Calculated properties

| compound | symmetry | functional | heat of formation [eV per atom] | measured |
|---|---|---|---|---|
| hexagonal Zr2Ga | P-62m | r2SCAN | -0.5 | Zr2Ga (I4/mcm): formation enthalpy = -0.5535 eV/atom (powder, high-temperature direct synthesis calorimetry) |